Gd2Co2Al (Immm): calculated and measured properties

Volume
- calculated, r2SCAN: 19.21 Å³/atom
- expt.: 19.27 Å³/atom (diffraction)